Simulation summary

[GGA-PBEsol] WCo2GeSi2 (space group P4mm): mean atomic volume = 12.0 A^3/atom
[PET-OMAD-S (machine-learned potential)] HgS (space group P42/mnm): mean atomic volume = 26.6 A^3/atom [lab value: HgS (F-43m): volume = 25.05 Å³/atom (diffraction)]
[r²SCAN] Ba2Sb2Se5 (space group P21/c): mean atomic volume = 32.9 A^3/atom
[MACE-MPA-0 (machine-learned potential)] Gd2MnCo2 (space group Immm, #71) (remark: not the ground state): mean atomic volume = 18.6 A^3/atom
[CHGNet 0.3.0 (machine-learned potential)] NaLiH4O2BrI (space group Pm, #6), at 2 GPa: mean atomic volume = 14.6 A^3/atom
[GGA-PBEsol] MgLaSn2 (space group P4/mmm): mean atomic volume = 26.0 A^3/atom
[PBEsol+SOC] hcp Ir (space group P63/mmc): mean atomic volume = 14.1 A^3/atom [lab value: Ir (Fm-3m): volume = 14.15 Å³/atom (diffraction)]
[GGA-PBEsol] CaCu2SiS4 (space group I-42m): mean atomic volume = 19.1 A^3/atom
[HSE06] Ga2GeTe (space group I-42d), +2% biaxial strain in the (001) plane: mean atomic volume = 27.4 A^3/atom
[r²SCAN] PbHg2ZnTeS3 (space group Pmm2, #25): mean atomic volume = 28.6 A^3/atom
[AM05] Ca3ZnO4 (space group Cmmm): mean atomic volume = 12.7 A^3/atom
[PET-MAD-S 1.6 (machine-learned potential)] SrTaIr2Al (space group I-4m2, #119): mean atomic volume = 20.2 A^3/atom
[GGA-PBEsol] Ge3Si2C (space group I-4m2, #119), under biaxial strain of -1% in the (001) plane: mean atomic volume = 17.7 A^3/atom
[r²SCAN] Si4Ge3Sn (space group Cm): mean atomic volume = 23.5 A^3/atom
[GGA-PBEsol] MgZr3N (space group Pmmm, #47), uniaxial [100] strain of -3.6%: mean atomic volume = 18.2 A^3/atom
[PET-OMAD-S+D3(BJ) (machine-learned potential)] BaAgSeF (space group P4/nmm, #129), uniaxial [100] strain of +3%: mean atomic volume = 20.8 A^3/atom
[HSE06] MoPt2Zn (space group P4/mmm): mean atomic volume = 14.6 A^3/atom
[HSE06] MgY3Si2 (space group P4/mmm, #123): mean atomic volume = 23.5 A^3/atom
[MACE-MPA-0 (machine-learned potential)] Mo7Rh (space group P4/mmm, #123): mean atomic volume = 15.5 A^3/atom
[r²SCAN] Ga5NAs4 (space group I-4, #82): mean atomic volume = 19.9 A^3/atom
[SCAN+rVV10] Sr2RuInO6 (space group Fm-3m, #225) (remark: not the ground state): mean atomic volume = 13.1 A^3/atom
[GGA-PBEsol] FeBe3 (space group P4/mmm), -1.6% uniaxial strain along [110] (remark: not the ground state): mean atomic volume = 8.2 A^3/atom
[GGA-PBEsol] HfPt2Ni (space group I4/mmm, #139): mean atomic volume = 14.9 A^3/atom
[SCAN] Pt2CuAl (space group Pmmm, #47): mean atomic volume = 13.3 A^3/atom
[MACE-MPA-0 (machine-learned potential)] HfNbO4 (space group I-4m2, #119), at 8 GPa: mean atomic volume = 13.0 A^3/atom
[HSE06] GaIn3As4 (space group P2/m, #10): mean atomic volume = 22.3 A^3/atom
[PET-MAD-S 1.6 (machine-learned potential)] AuCu2SbS4 (space group I-42m, #121), uniaxial [001] strain of -2%: mean atomic volume = 20.6 A^3/atom
[BEEF-vdW] MoTa2VC3 (space group R3m, #160): mean atomic volume = 11.5 A^3/atom
[GGA-PBEsol] Ir2ZnAl (space group P4/mmm): mean atomic volume = 13.3 A^3/atom
[r²SCAN] In3AlAsSb3 (space group Pm): mean atomic volume = 32.0 A^3/atom
[rMS-RPBEl] Sc3N2 (space group C2/m, #12): mean atomic volume = 14.5 A^3/atom
[GFN1-xTB (tight binding)] Ge (space group Cmcm, #63): mean atomic volume = 26.0 A^3/atom [lab value: Ge (Fd-3m): volume = 22.63 Å³/atom (298 K, diffraction)]